Computed values

compound & space group & case & expt. & functional & remark & result \\
\hline
BaMnS$_{2}$O$_{8}$ & R-3, rhombohedral & neutral Mn self-interstitial ($\mathrm{Mn_{i}}$), 36-atom simulation cell & - & hybrid DFT (HSE06) & - & computed largest spacing between adjacent energy levels near the Fermi level 3.635 eV; largest local magnetic moment (spin contribution) 4.481 μB \\
YSc3Al4N8 & Cm & neutral O interstitial, 48-atom cell & - & hybrid DFT (HSE06) & - & computed largest spacing between adjacent energy levels near the Fermi level 2.418 eV; computed electronic gap between occupied and empty levels 2.418 eV \\
palmierite-type Ba3Nb2O8 & R-3m & Ir substituting for Nb, 1 in 4 & - & DD-r2SCANH+SOC & - & computed largest spacing between adjacent energy levels near the Fermi level 3.983 eV; computed electronic gap between occupied and empty levels 3.983 eV \\
SnGe$_{6}$Se$_{3}$Te$_{4}$ & Cm, monoclinic & - & - & r2SCAN+rVV10 & - & computed largest spacing between adjacent energy levels near the Fermi level 0.393 eV; computed electronic gap between occupied and empty levels 0.393 eV \\
LaZnF5 & C2/c & - & - & N12-SX & - & computed largest spacing between adjacent energy levels near the Fermi level 7.290 eV; computed electronic gap between occupied and empty levels 7.290 eV \\
wurtzite AlAs & P63mc & Sb substituting for As, 1 in 24 & undoped AlAs (phase not stated): band gap 2.22 eV (77 K, indirect) & HSE06@PBE & - & computed largest spacing between adjacent energy levels near the Fermi level 2.323 eV; computed electronic gap between occupied and empty levels 2.323 eV \\
In$_{4}$Al$_{2}$P$_{5}$Sb & P1, triclinic & - & - & r2SCAN0 & - & computed largest spacing between adjacent energy levels near the Fermi level 2.284 eV; computed electronic gap between occupied and empty levels 2.284 eV \\
CdZn$_{3}$S$_{3}$Se & Cm, monoclinic & neutral interstitial O atom ($\mathrm{O_{i}}$), 32-atom simulation cell & - & hybrid DFT (HSE06) & - & computed largest spacing between adjacent energy levels near the Fermi level 2.683 eV; computed electronic gap between occupied and empty levels 2.683 eV \\
CsAuTe & Pmma, orthorhombic & neutral Cs antisite on the Au site ($\mathrm{Cs_{Au}}$), 24-atom simulation cell & - & GW (G₀W₀@r2SCAN) & - & computed largest spacing between adjacent energy levels near the Fermi level 2.447 eV; computed electronic gap between occupied and empty levels 2.447 eV \\
Pb$_{7}$S$_{2}$Se$_{2}$Te$_{3}$ & C2/m, monoclinic & - & - & DFT (LDA) & - & computed largest spacing between adjacent energy levels near the Fermi level 0.383 eV; computed electronic gap between occupied and empty levels 0.383 eV \\
M'-yttrium orthotantalate & P2/c, monoclinic & substitutional Cu impurity at the Ta site ($\mathrm{Cu_{Ta}}$), 1 out of 4 & YTaO4 (P2/c): optical gap 5.1 eV (at an unstated temperature, from absorption and luminescence, on a powder) & DFT (r2SCAN) & - & computed largest spacing between adjacent energy levels near the Fermi level 3.511 eV; computed electronic gap between occupied and empty levels 0.321 eV \\
TiSnS$_{4}$ & P222$_{1}$, orthorhombic & substitutional Al impurity at the Sn site ($\mathrm{Al_{Sn}}$), 1 out of 4 & - & DD-RSH-CAM & doubtful & computed largest spacing between adjacent energy levels near the Fermi level 1.692 eV \\